ordered Cd0.5Hg0.5S0.5Se0.5 (#156) / DFT (PBEsol) (remark: without LO-TO splitting) / highest-frequency Γ mode without LO–TO splitting 257 cm⁻¹
ordered Ta2.5Nb0.5VC4 (#10) / PET-MAD-S 1.6 (machine-learned potential) (remark: without LO-TO splitting) / highest-frequency Γ mode without LO–TO splitting 704 cm⁻¹
rock-salt NSc (#225), (001) plane strained biaxially by +1.5% / DFT (LDA) (remark: without LO-TO splitting) / highest-frequency Γ mode without LO–TO splitting 344 cm⁻¹ [measured: NSc (Fm-3m): highest zone-centre phonon 340.7 cm⁻¹ (film, spectroscopic ellipsometry)]
Cd2Zr (#139) / DFT (PBE) (remark: without LO-TO splitting) / highest-frequency Γ mode without LO–TO splitting 147 cm⁻¹
CFe6Hf3Sn2 (#164) / PET-OMat-S (machine-learned potential) (remark: without LO-TO splitting) / highest-frequency Γ mode without LO–TO splitting 312 cm⁻¹
CdSnBr4 (C2/m) / DFT (LDA) (remark: without LO-TO splitting) / highest-frequency Γ mode without LO–TO splitting 162 cm⁻¹
Cd2MgSSe2 (#44), -3.6% equibiaxial strain in (001), other strain components zero / PET-OMAD-S (machine-learned potential) (remark: without LO-TO splitting) / highest-frequency Γ mode without LO–TO splitting 384 cm⁻¹
B2 MgSc (#221), uniaxial [110] strain of +1% / DFT (LDA) (remark: without LO-TO splitting) / highest-frequency Γ mode without LO–TO splitting 279 cm⁻¹
Si2Sn (#119), (110) plane strained biaxially by +0.8% / DFT (LDA) (remark: without LO-TO splitting) / highest-frequency Γ mode without LO–TO splitting 445 cm⁻¹
Hf2Rh (#140) / DFT (PBEsol) (remark: without LO-TO splitting) / highest-frequency Γ mode without LO–TO splitting 223 cm⁻¹
BrCs3I2 (#139), (001) plane strained biaxially by -0.75% / DFT (PBEsol) (remark: without LO-TO splitting) / highest-frequency Γ mode without LO–TO splitting 75 cm⁻¹
B2NP (#115) / DFT (PBEsol) (remark: without LO-TO splitting) / highest-frequency Γ mode without LO–TO splitting 920 cm⁻¹
CdIrTh (#189) / MACE-MPA-0 (machine-learned potential) (remark: without LO-TO splitting) / highest-frequency Γ mode without LO–TO splitting 165 cm⁻¹
CN2SSr6 (#123) / PET-OMAD-S (machine-learned potential) (remark: without LO-TO splitting) / highest-frequency Γ mode without LO–TO splitting 487 cm⁻¹
PbSe, freestanding sheet / DFT (LDA) (remark: without LO-TO splitting) / highest-frequency Γ mode without LO–TO splitting 176 cm⁻¹
ordered In0.25Ga0.25Al0.5Sb (#156), (0001) plane strained biaxially by -2% / PET-MAD-S 1.6 (machine-learned potential) (remark: without LO-TO splitting) / highest-frequency Γ mode without LO–TO splitting 329 cm⁻¹
ordered In0.5Ga0.5P0.5Sb0.5 (#156), P = 1.5 GPa / DFT (PBEsol) (remark: without LO-TO splitting) / highest-frequency Γ mode without LO–TO splitting 340 cm⁻¹
ordered In0.5Al0.5P0.5As0.5 (#160), +2% equibiaxial strain in (0001), other strain components zero / PET-OMAD-S+D3(BJ) (machine-learned potential) (remark: without LO-TO splitting) / highest-frequency Γ mode without LO–TO splitting 366 cm⁻¹
ordered CoGe0.25Si0.75 (#146), P = 8 GPa / SevenNet-0 (machine-learned potential) (remark: without LO-TO splitting) / highest-frequency Γ mode without LO–TO splitting 431 cm⁻¹
Ba2O6SnTi (#123), (001) plane strained biaxially by +4.5% / DFT (PBE) (remark: without LO-TO splitting) / highest-frequency Γ mode without LO–TO splitting 719 cm⁻¹
ordered Ga2Sn0.5Si0.5O5 (#38) / SevenNet-0+D3(BJ) (machine-learned potential) (remark: without LO-TO splitting) / highest-frequency Γ mode without LO–TO splitting 834 cm⁻¹
BaAl2TiO6 (I-42m) / rigid-ion Morse (force field) (remark: doubtful: it relaxed to a cell whose proportions differ from the given one's by over 8%; without LO-TO splitting) / highest-frequency Γ mode without LO–TO splitting 822 cm⁻¹
C3Si2Sn (#156), (0001) plane strained biaxially by -3% / PET-OMAD-S (machine-learned potential) (remark: without LO-TO splitting) / highest-frequency Γ mode without LO–TO splitting 949 cm⁻¹
TaWMoP3 (R3) / SevenNet-0 (machine-learned potential) (remark: without LO-TO splitting) / highest-frequency Γ mode without LO–TO splitting 323 cm⁻¹
GaS, sheet, +1.6% uniaxial strain in its plane, at right angles to a shortest lattice vector / PET-OMat-S (machine-learned potential) (remark: without LO-TO splitting) / highest-frequency Γ mode without LO–TO splitting 342 cm⁻¹
ordered Sc0.5In0.5N (#123), uniaxial [110] strain of -1% / DFT (PBEsol) (remark: without LO-TO splitting) / highest-frequency Γ mode without LO–TO splitting 503 cm⁻¹
MoP (#109) / MACE-MPA-0 (machine-learned potential) (remark: without LO-TO splitting) / highest-frequency Γ mode without LO–TO splitting 309 cm⁻¹ [measured: MoP (P-6m2): highest zone-centre phonon 409 cm⁻¹ (single crystal, Raman at room temperature)]
Al3InP4 (P-43m), +0.5% biaxial strain in the (001) plane / GFN1-xTB (tight binding) (remark: without LO-TO splitting) / highest-frequency Γ mode without LO–TO splitting 359 cm⁻¹
LaO8Si2Ta (#82) / MACE-MPA-0 (machine-learned potential) (remark: without LO-TO splitting) / highest-frequency Γ mode without LO–TO splitting 820 cm⁻¹
ordered GaSb0.75P0.25 (#215) / PET-OMAD-S (machine-learned potential) (remark: without LO-TO splitting) / highest-frequency Γ mode without LO–TO splitting 306 cm⁻¹
ScTaO4 (P-4m2) / SevenNet-l3i5 (machine-learned potential) (remark: without LO-TO splitting) / highest-frequency Γ mode without LO–TO splitting 672 cm⁻¹
CsNaTe (P4/nmm) / DFT (PBE) (remark: without LO-TO splitting) / highest-frequency Γ mode without LO–TO splitting 168 cm⁻¹